When Sc2InAlN4 in Cm (at 2.5 GPa) is calculated with RPBE, the hole mass (harmonic mean over directions) is 0.505 m_e.
When monoclinic ZrPt2CoSi4 in Pm is calculated with PET-OMat-S (machine-learned potential), the lowest optical phonon at the zone centre (negative if imaginary) is 51.07 cm⁻¹.
When monoclinic CdSnSi2O7 in C2 (-1.5% biaxial strain in the (001) plane) is calculated with DFT-PBE, the lattice constant a is 6.753 Å, the lattice constant b is 8.510 Å, the lattice constant c is 4.779 Å, the density is 4.937 g/cm³, the mean distance to the nearest neighbour is 1.729 Å and the shortest distance from Sn to its first shell of neighbours is 2.057 Å.
When orthorhombic NaBBr4 in Cmcm is calculated with PET-MAD-S 1.6 (machine-learned potential), the volume is 30.9 Å³ per atom.
We ran DFT-PBEsol on tetragonal MnAu2 in I4/mmm and found that its density is 15.54 g/cm³, its mean distance to the nearest neighbour is 2.736 Å, its lattice constant a is 3.335 Å, its lattice constant c is 8.622 Å and its mean distance from the Mn site to its 10 nearest neighbours is 2.774 Å. Measurements on MnAu2 (I4/mmm) find a density of 15.33 g/cm³ (body-centred tetragonal, powder, Debye-Scherrer X-ray diffraction) and a = 3.37, c = 8.78 Å (MoSi2 type).
When PbFe2O4 in Cc (+1.5% shear strain between [010] and [001]) is calculated with DFT (LDA), the computed smallest direct gap is 1.572 eV.
We ran GFN1-xTB (tight binding) on wurtzite GaN in P63mc (+3% biaxial strain in the (11-20) plane) and found that its lowest optical phonon at the zone centre (negative if imaginary) is 98.52 cm⁻¹.
When rhombohedral ordered Ta0.2Nb0.8N in R-3m (at 12 GPa) is calculated with r2SCAN+rVV10, the volume is 10.5 Å³ per atom.
We ran DFT-HSE06 on rhombohedral BaMnO3 in R3m (+4.5% biaxial strain in the (0001) plane, other dimensions held) and found that its magnetic moment is 0.20 μB per atom.
When AlOCl in Pmmn is calculated with MACE-MPA-0+D3(BJ) (machine-learned potential), the lowest optical phonon at the zone centre (negative if imaginary) is 112.9 cm⁻¹.
We ran DFT-PBEsol on tetragonal ordered Mg0.5Zn0.5SiAs2 in I-4 (remark: doubtful: the result may have an error that comes from the set-up or the analysis) and found that its electron effective mass is 0.15 electron masses.
When cubic PrNi4Bi12 in Im-3 is calculated with DFT-PBE, the volume is 27.2 Å³ per atom.
We ran GLLB-SC on trigonal ordered Ti0.5Zr0.5S2 in P3m1 (+0.75% uniaxial strain along [11-20]) and found that its hole mass (harmonic mean over directions) is 0.677 m_e.
We ran GFN1-xTB (tight binding) on monoclinic Si2GeN4 in P21/m (+1% uniaxial strain along [100]) and found that its volume is 11.9 Å³ per atom.
We ran HSE06@PBE on an isolated sheet of BP and found that its ionization energy is 5.34 eV.
When tetragonal BaMn2SnO6 in P4/mmm is calculated with PET-OMat-S (machine-learned potential), the volume is 12.1 Å³ per atom.
We ran GFN1-xTB (tight binding) on tetragonal SnSi2Ge3 in I-4m2 (+1% biaxial strain in the (001) plane) (remark: without LO-TO splitting) and found that its highest zone-center phonon is 334 cm⁻¹.
We ran DFT-PBEsol on rhombohedral ordered W0.75Mo0.25O3 in R-3 (remark: doubtful: it includes the strain energy of another functional's geometry) and found that its formation energy is -2.10 eV per atom.
When rhombohedral LiInTe2 in R3m is calculated with PET-OMat-S (machine-learned potential), the elastic constant C44 is 1.37 GPa, the Poisson's ratio (Hill average) is 0.421, the longitudinal speed of sound in a polycrystal is 2.328 km/s, the transverse speed of sound in a polycrystal is 0.858 km/s and the elastic Debye temperature is 89.44 K.
When Li3SbO4 in P-43m is calculated with PBEsol+D3(BJ) (remark: without LO-TO splitting), the highest zone-center phonon is 729 cm⁻¹.
When Sc2InGaO6 in P-6m2 is calculated with SevenNet-l3i5 (machine-learned potential), the bulk modulus is 165 GPa.
We ran SevenNet-0 (machine-learned potential) on monoclinic WP2 in C2/m and found that its volume is 14.9 Å³ per atom. As measured, it has a volume of 14.60 Å³/atom (diffraction).
We ran PET-OMat-S (machine-learned potential) on TiWO5 in Pmn21 (-0.75% biaxial strain in the (100) plane) and found that its volume is 13.4 Å³ per atom.
When rutile ZnF2 in P42/mnm (+2.25% shear strain between [001] and [100]) is calculated with DFT-PBE, the static dielectric constant is 8.6.
We ran DFT-PBE on orthorhombic MgZnCu in Imma (+2.4% uniaxial strain along [100]) and found that its density of states within about 0.2 eV of the Fermi level is 0.258 states/eV per atom and its uniaxial stress, positive in tension is 2.926 GPa.
We ran PBE+U on rhombohedral Gd3CoAu5 in R-3 and found that its formation energy is -0.60 eV per atom.
When simple cubic BaBiO3 (started as Pm-3m) is calculated with DFT-PBE, the density of states within about 0.2 eV of the Fermi level is 0.172 states/eV per atom and the energy relative to the Fm-3m structure is 0.89 meV/atom.
We ran PBE+D3(BJ) on zinc-blende LiBr and found that its formation energy is -1.76 eV per atom. Measurements on LiBr (Fm-3m) find a formation enthalpy of -350.2 kJ/mol (298 K).
When B2 MgAu in Pm-3m (+3% biaxial strain in the (111) plane, other dimensions held) is calculated with PET-OMat-S (machine-learned potential), the energy relative to the unstrained cell is 17.93 meV/atom and the mean in-plane stress, positive in tension is 4.896 GPa.
When trigonal WSSe in P-3m1 is calculated with GW (G0W0@PBE) (remark: doubtful), the computed band gap is 1.09 eV. When WSSe (P3m1) is measured, the optical gap is 1.89 eV (film, 1 layer, 4 K, reflectance contrast and photoluminescence).
When monoclinic GeSiN2O in P21 is calculated with DFT-PBEsol (remark: without LO-TO splitting), the highest zone-center phonon is 985 cm⁻¹.
When orthorhombic Co2PtPd2Ni3 in Pmm2 is calculated with EAM (force field), the bulk modulus is 183 GPa.